Ti2In5 (P4/mbm): calculated and measured properties

Band gap. Calculations give 0.00 eV with v2-sregTM, 0.00 eV with r²SCAN, 0.00 eV with HSE, 0.00 eV with GGA-PBEsol, 0.00 eV with DFT-LDA, 0.00 eV with HSEsol, 0.00 eV with PBEsol+DMFT and 0.00 eV with r2SCAN+rVV10. Measurements give 0 eV (metallic, no gap).

Lattice constant a. Calculations give 9.933 Å with GGA-PBEsol and 10.03 Å with r²SCAN. In the lab it is 10.004 Å (single crystal, X-ray diffraction).

Lattice constant c. Calculations give 2.988 Å with r²SCAN and 2.966 Å with GGA-PBEsol. Experiment gives 2.998 Å (single crystal, X-ray diffraction).